Q: What does r²SCAN give for Ni$_{4}$AuS$_{8}$ (F-43m, cubic)?
A: The states at Fermi level with spin-orbit coupling is 0.46 per eV per atom.

In experiments on Fe3Al2Si3 (P-1), the shear modulus is 102 GPa (polycrystal, 98% dense, ultrasonic sound velocities), the Young's modulus is 249 GPa (polycrystal, 98% dense, ultrasonic sound velocities) and the bulk modulus is 152 GPa (polycrystal, 98% dense, ultrasonic sound velocities).
Q: What does r²SCAN give for Fe$_{3}$Al$_{2}$Si$_{3}$ (P-1, triclinic)?
A: The shear modulus is 132 GPa, the Young's modulus is 322 GPa, the Poisson ratio is 0.21, the density is 5.31 g/cm³, the hydrostatic bulk modulus is 187 GPa and the universal anisotropy index is 0.14.

Task: estimate the r2SCAN+U result for KCo$_{2}$O$_{4}$ (Pmmn, orthorhombic).
Answer: energy above hull 0.0 meV/atom and density 4.27 g/cm³

Task: estimate the r2SCAN+rVV10 result for Ag2Sc2NpSe6 (C2/m).
Answer: distance to the next valence band of its spin 0.08 eV